Cu6AlGa (space group Pmm2), at 15 GPa | PBE | DOS near E_F (about ±0.2 eV): 0.295 states/eV per atom
Hf3Zr2TiN6 (space group Cm), -1% uniaxial strain along [100] | PBE | length of lattice vector a: 13.82 Å | unit-cell parameter b: 3.197 Å | c-axis lattice parameter: 6.389 Å | theoretical density: 10.25 g/cc | ⟨d_NN⟩: 2.214 Å | shortest bond length from Ti to its first coordination sphere: 2.199 Å
orthorhombic AlB₆N₆Sb (space group Fmm2, orthorhombic) | GFN1-xTB (tight binding) | DOS near E_F (about ±0.4 eV): 0.083 states/eV per atom
orthorhombic TaRuO₄ (space group Cmmm, orthorhombic) | PBE | DOS near E_F (about ±0.2 eV): 0.624 states/eV per atom
trigonal TaMo₂N₃ (space group P-3m1, trigonal), (10-10) biaxial strain, ε = -1.5% | PBE | calculated electronic band gap: 0.00 eV
orthorhombic strontium hafnate (space group Imma, orthorhombic) | PBE | E_form: -3.33 eV atom⁻¹ [observed: SrHfO3 (Pnma): formation enthalpy = -1784 kJ/mol (298 K, Kubaschewski's thermochemical tables)]
β-molybdenum digermanide (space group I4/mmm, tetragonal), (001) biaxial strain, ε = -0.5% | PET-MAD-S 1.6 (machine-learned potential) | E(ε) − E(0): 0.892 meV per atom | mean in-plane normal stress in the tension-positive convention: -1.910 GPa
trigonal magnesium sulphide (space group P3m1, trigonal) | LDA | calculated electronic band gap: 3.09 eV
hexagonal Sc₂GaAlO₆ (space group P-6m2, hexagonal), +1.6% strain along the [0001] axis, no transverse cell relaxation | PBEsol | reciprocal of the direction-averaged inverse hole effective mass: 1.179 m₀ | E(ε) − E(0): 2.121 meV per atom | uniaxial normal stress (compression negative): 4.513 GPa
orthorhombic Mo₂S₃Te (space group Imm2, orthorhombic), -0.8% uniaxial strain parallel to [100] | PBE+D3(BJ) | average volume per atom: 19.1 Å³ per atom
tetragonal BaFe₂S₄ (space group I4/m, tetragonal), -1.5% uniaxial strain parallel to [001] | LDA (remark: doubtful: the average over energy may be far from the value at the Fermi level itself, and can even change the other way) | DOS near E_F (about ±0.2 eV): 0.609 states/eV per atom
tetragonal HfNiZn₅ (space group P4/mmm, tetragonal) | PBEsol | DOS near E_F (about ±0.2 eV): 0.411 states/eV per atom